Simulation summary

| Formula | Symmetry | Case | Functional | Result | experimental value |
|---|---|---|---|---|---|
| NiCuO$_{2}$ | P3$_{1}$21 | - | HSE06 | bandgap calculated with the HSE06 hybrid functional 2.41 eV | NiCuO2 (phase not stated): band gap 2.4 eV (sol-gel film, grain size 115 nm) |
| BaZrF6 | Cmme | - | HSE06 | volume 15.2 Å³ per atom | volume 15.02 Å³/atom (293 K, diffraction) |
| Ca1 Ge2 Na1 Zn2 | P3̄m1, no. 164 | - | r2SCAN | formation enthalpy -0.35 eV/atom | - |
| dolomite-type BaSnB$_{2}$O$_{6}$ | - | - | r2SCANh | formation enthalpy -2.62 eV/atom | - |
| MnCsTe$_{2}$ | I$\bar{4}$m2 | - | HSE06 | volume 39.0 Å³ per atom | - |
| HfPbO$_{3}$ | C2/m | - | r2SCAN | calculated density 9.92 g/cm³; E$_{coh}$ 6.24 eV/atom | - |
| InPt$_{2}$TiSc | P4$_{2}$/mnm | - | r2SCAN | volume 18.0 Å³ per atom | - |
| VTaScB$_{6}$ | P6mm | - | r2SCAN | formation enthalpy -0.85 eV/atom | - |
| PdNa$_{2}$Br$_{5}$ | P1 | - | HSE06 | calculated minimum vertical gap between the valence and conduction bands 0.87 eV | - |
| CeRb$_{2}$Br$_{6}$ | C2/c | no spin | r2SCAN+rVV10 | calculated density 4.50 g/cm³; E$_{coh}$ 3.57 eV/atom | - |
| MgEr$_{2}$Ge$_{2}$ | P4/mbm | - | r2SCAN | formation enthalpy -0.86 eV/atom | - |
| Cu2V2O7 | Fdd2 | - | HSE06 | calculated bandgap energy 3.45 eV | band gap 2.13 eV (powder, diffuse reflectance) |